First-principles data

At the LDA level, Ta4AlGa (Cmmm, orthorhombic) shows a volume of 16.5 Å³/atom.
At the HSE06 level, Sc6MgZnO2 (Fm-3m) (+1.6% biaxial strain in the (110) plane) shows a volume of 17.7 Å³/atom.
Measurements on TiCu2Al (Fm-3m) find a volume of 13.66 Å³/atom (diffraction). At the PBEsol level, TiCu2Al (P4/mmm) shows a volume of 13.4 Å³/atom.
According to r2SCAN, Ge2Te5 (C2/m, monoclinic) has a volume of 33.3 Å³/atom.
According to PBEsol, Mo2Al3 (I4/mmm) has a volume of 15.1 Å³/atom.
According to SevenNet-l3i5 (machine-learned potential), Ni4Co2AuIn3 (Pm, monoclinic) ((001) in-plane biaxial strain of +1.5%) has a volume of 16.0 Å³/atom.
According to r2SCAN, Ag3Cd2BiO6 (C2/m) has a volume of 15.7 Å³/atom.
In experiments on Ge (Fd-3m), the volume is 22.63 Å³/atom (diffraction). According to r2SCAN, Ge-IV has a volume of 21.1 Å³/atom.
According to MACE-MPA-0 (machine-learned potential), ThZrTiO6 (Cm, monoclinic) (+0.8% uniaxial deformation along [100]) has a volume of 14.3 Å³/atom.
At the HSE06 level, LaLuAl2O6 (P4/mmm) shows a volume of 10.3 Å³/atom.
At the PBEsol level, MnNi2P (P4/mmm, tetragonal) (remark: doubtful: it relaxed to a cell whose proportions differ from the given one's by over 8%) shows a volume of 10.6 Å³/atom.
In the lab, unstrained TiC (Fm-3m) shows a volume of 10.13 Å³/atom (diffraction). At the PBEsol level, rock salt TiC (+1% uniaxial deformation along [110]) shows a volume of 10.0 Å³/atom.
According to MACE-MPA-0 (machine-learned potential), Ti10Mn8FeCu (I4/mmm) has a volume of 13.3 Å³/atom.
According to PBEsol, Ag3CuTl4Te8 (P-4, tetragonal) has a volume of 33.2 Å³/atom.
According to MACE-MPA-0 (machine-learned potential), Pd2BiTe (P-6m2, hexagonal) (+1.2% uniaxial deformation along [1-100]) has a volume of 22.8 Å³/atom.
According to r2SCAN, Hf3Pd2Al3 (P-62m, hexagonal) (-2% uniaxial deformation along [1-100]) has a volume of 18.2 Å³/atom.
At the rVV10 level, C2H4N2S2 (P21/c) (at 3 GPa) shows a volume of 10.6 Å³/atom.
At the r2SCAN level, Nb6FeBi2 (P-62m, hexagonal) ((11-20) in-plane biaxial strain of -4.5%) shows a volume of 18.3 Å³/atom.
At the EAM (force field) level, TiCo3Pt5 (Imm2) shows a volume of 13.8 Å³/atom.
According to GFN1-xTB (tight binding), WMoSe4 (P-6m2, hexagonal) (P-6m2 ordered phase, 50% dissimilar pairs) (remark: doubtful: it relaxed to a cell whose proportions differ from the given one's by over 8%) has a volume of 19.2 Å³/atom.
According to LDA, MgSnSe2 (P-6m2, hexagonal) has a volume of 27.8 Å³/atom.
At the r²SCAN+D3(BJ) level, TaTi2S2Se4 (Cm) (-1% biaxial strain in the (001) plane) shows a volume of 20.8 Å³/atom.
According to PBEsol, Cd2Hg2ZnSe5 (I-4m2, tetragonal) (-1% uniaxial deformation along [001]) has a volume of 27.3 Å³/atom.
According to PBEsol, Cu3InSnBi (R3, rhombohedral) has a volume of 19.3 Å³/atom.
When unstrained Li2CN2 (I4/mmm) is measured, the volume is 11.78 Å³/atom (diffraction). According to optB88-vdW, Li2CN2 (I4/mmm, tetragonal) ((001) in-plane biaxial strain of -0.5%) has a volume of 11.8 Å³/atom.
Measurements on Cu2ZnSnS4 (I-4) at ambient pressure find a volume of 20.02 Å³/atom (293 K, diffraction). According to r2SCAN, Cu2ZnSnS4 (Pmn21) (at 8 GPa) has a volume of 18.2 Å³/atom.
According to r2SCAN, Hg3Ga2O6 (R-3c, rhombohedral) has a volume of 17.2 Å³/atom.
At the r2SCAN level, ZnO2 (Pa-3, cubic) (+3% uniaxial deformation along [111]) shows a volume of 9.8 Å³/atom.
At the BLYP level, ScTiMn4 (F-43m, cubic) (moments at tetrahedral angles) (remark: doubtful) shows a volume of 13.6 Å³/atom.
At the r2SCAN level, Nb2Hf2C3 (R3m, rhombohedral) shows a volume of 13.3 Å³/atom.
According to PBEsol, Pt3Ag2Cu2 (C2/m) has a volume of 14.5 Å³/atom.
According to GFN1-xTB (tight binding), CoTi2S4 (C2/m, monoclinic) (pressurized to 2 GPa) (remark: doubtful: it relaxed to a cell whose proportions differ from the given one's by over 8%) has a volume of 15.0 Å³/atom.